Simulation summary

According to MACE-MPA-0+D3(BJ) (machine-learned potential), a (0001)-oriented β-Si$_3$N$_4$ surface in P6$_3$/m (film thickness 7.3 Å) has a surface energy of 3.14 J/m². In the lab, Si3N4 (phase not stated) shows a mean surface energy of 1.8 J/m² (clean powder surface).

According to GGA-PBEsol, a (11$\bar{2}$0)-oriented Al$_2$CO surface in P$\bar{6}$m2 (film thickness 5.2 Å) has a mean distance to the nearest neighbour of 1.934 Å, a distance between the film's outermost nuclei of 3.676 Å and a shortest distance between two atoms of 1.914 Å.

At the GGA-PBEsol level, defect chalcopyrite CdIn$_2$Se$_4$ in I$\bar{4}$ (remark: doubtful) shows a static permittivity of 11.5.

At the GGA-PBEsol level, a Ga dopant on an Al site (site 5 of 8) in Ti$_3$MoAl$_8$ intermetallic in Imm2 (doped with 6.25% gallium) (remark: doubtful: the cells may differ in a second way, such as a distortion that only some of them made, so their differences needn't come from the stated change) shows a lattice constant a of 3.898 Å, a lattice constant b of 3.928 Å, a lattice constant c of 24.02 Å, a mean distance from the doped site to its 12 nearest neighbours of 2.804 Å and a change in volume per atom of -0.214 %.

At the optB88-vdW level, ordered W$_{0.5}$Mo$_{0.5}$Se$_2$ in Cm shows a computed band gap of 0.81 eV. In experiments on W0.5Mo0.5Se2 (monolayer, P63/mmc), the optical gap is 1.57 eV (monolayer, 300 K, photoluminescence).

At the LAK level, a C dopant on a N site in wurtzite H$_4$NF (1 out of 6) shows a net spin moment of the cell of 1 μB and a largest spin moment on one atom of 0.404 μB.

According to GGA-PBE, MoRu intermetallic in Pm$\bar{3}$m has a volume of 15.0 Å³ per atom.

At the DFT-LDA level, an As dopant on a S site (next to 3 Ta) in tantalum molybdenum sulfide TaMoS$_4$ in P$\bar{6}$m2 (doped with 25% arsenic) (remark: doubtful) shows a density of states within about 0.4 eV of the Fermi level of 0.279 states/eV per atom.

At the GGA-PBEsol level, W$_2$Mo intermetallic in I4/mmm shows a volume of 15.6 Å³ per atom.

At the PBE+D3(BJ) level, ordered InSe$_{0.5}$S$_{0.5}$ in P$\bar{6}$m2 shows an elastic constant C13 of 13.66 GPa, an elastic constant C33 of 37.58 GPa and an elastic constant C44 of 11.52 GPa.

At the PET-MAD-S 1.6 (machine-learned potential) level, a (1 1 0)-oriented sphalerite-type CdSe surface (film thickness 6.5 Å) shows a surface energy of 0.40 J/m².

At the HSE level, neutral antisite Bi on the In sublattice in a sheet of bismuth indium bromide BiInBr$_6$ (+2.4% in-plane biaxial strain, 32-atom supercell) shows a computed widest gap near the Fermi level of 4.008 eV and a computed gap between filled and empty levels of 4.008 eV.